First-principles data

According to r2SCAN, a (100)-oriented ScHf3O surface in No. 221 has a surface energy of 1.55 J/m2.

At the r2SCAN level, NaCuTe2 in P4/nmm shows a density of 5.48 g/cm³, an energy above competing phases of 35 meV/atom, a cohesive energy of 2.83 eV/atom and a states at Fermi level of 0.37 per eV per atom.

According to r2SCAN, Sr2FeN2 in P-1 (remark: the magnetic order is undecided) has a net moment of 0.08 μB/atom.

At the r2SCAN+rVV10 level, Y6Ni2Cu in No. 189 shows an energy of formation of -0.15 eV/atom.

At the r2SCAN level, LaYIn6 in No. 123 shows a shear modulus of 29 GPa and a Young's modulus of 75 GPa.

At the r2SCAN level, a (131)-oriented Ti3Nb2B6 surface in No. 65 shows a work function of 4.19 eV.

At the r2SCAN+rVV10 level, BaGa2Sb2 in No. 62 shows a bulk modulus of 43 GPa.

According to r2SCAN, A-site-ordered perovskite SrCu3Ru4O12 has a largest atomic moment of 0.94 μB, a magnetisation of 0.28 T and a size of the spin polarisation at Fermi level of 100 %.

According to r2SCAN, ScZn2Ge2 in Cmcm has a bulk modulus of 89 GPa.

According to r2SCAN+rVV10, against HSE06's band edges, Ni_i in Ag2SnTe2Se in No. 36 has a defect's donor level, below the conduction-band bottom of 0.04 eV and a defect's deepest level, from the nearer band edge of 0.04 eV.

According to r2SCAN+U, Ti2V4O9 in No. 165 (element: O, face: (0 1 2)) has an energy of a vacancy of O in a face of 5.49 eV.

At the r2SCAN level, Hg11Cd12FeO24 in No. 12 (remark: the magnetic order is undecided) shows a largest atomic moment of 2.91 μB, a magnetisation of 0.06 T and a lead of parallel spins over the best other order of 0.0 meV per magnetic atom.

According to r2SCAN, KAg2In3 in No. 63 has a bulk modulus of 41 GPa.

At the r2SCAN level, Sr17MnCu18P18 in No. 156 shows a shear modulus of 47 GPa and a Young's modulus of 115 GPa.

At the HSE06 level, Mg3Hg12WSe16 in No. 217 shows a calculated band gap of 0.00 eV.

At the r2SCAN+rVV10 level, TiAsTe in No. 71 shows a volume of 20.0 Å³/atom. As measured, it has a volume of 20.00 Å³/atom (153 K, diffraction).

At the r2SCAN level, Y3BiS6 in No. 11 shows a density of 4.62 g/cm³, an energy above competing phases of 24 meV/atom and a cohesive energy of 5.13 eV/atom.

At the r2SCAN level, Ag2PdF5 in No. 15 shows a net moment of 0.00 μB/atom.

According to r2SCAN+rVV10, Ga4Bi3As in No. 215 has an elongation of the equilibrium shape of 1, a flatness of the equilibrium shape of 1, a share of the equilibrium shape on its main form of face of 93 %, a mean surface energy of the equilibrium shape of 0.544 J/m², a formation energy of a 5 nm particle of 0.066 eV per atom and a sphericity of the equilibrium shape of 0.92.

At the PBEsol level, a (10-12)-oriented Hf3Ti2Ge3 surface in No. 193 shows a work function of 4.08 eV.

According to evGW0 from r2SCAN, tetragonal palladium sulfide has a least direct gap by evGW0 of 0.82 eV. Experiment gives it a band gap of 1.6 eV.

According to r2SCAN, V3Te in No. 223 has a net moment of 0.00 μB/atom.

According to r2SCAN+rVV10, CaGeSe2 in R-3m has a net moment of 0.00 μB/atom.

At the r2SCAN level, a (10-12)-oriented Ni25Si9 surface in No. 147 (spin-restricted) shows a surface energy of 2.32 J/m2.

At the r2SCAN level, SrAu5 in P6/mmm shows a volume of 21.3 Å³/atom. In the lab, SrAu5 (P6/mmm) shows a volume of 21.10 Å³/atom (diffraction).

At the r2SCAN level, Ti3Zn2Ga in Cmmm (no spin) shows an energy of formation of -0.34 eV/atom.

According to r2SCAN+D4, germanium selenide (GeSe) in No. 63 has a volume of 26.6 Å³/atom. In the lab, GeSe (Pnma) shows a volume of 22.57 Å³/atom (diffraction).

According to r2SCAN0, Y8Sc7O20(AsO4) in P-1 (no spin) has a volume of 12.1 Å³/atom.

At the r2SCAN level, Pd3Tl in No. 221 shows a bulk modulus of 148 GPa.

At the r2SCAN level, the (130) surface of Cu2ZnGeTe3S in Cm shows a surface energy of 0.40 J/m2.

At the r2SCAN level, a (010)-oriented IrGe surface in No. 62 shows a work function of 4.82 eV.

According to r2SCAN, a (010)-oriented Sr2GeS4 surface in No. 11 has a surface energy of 0.36 J/m2.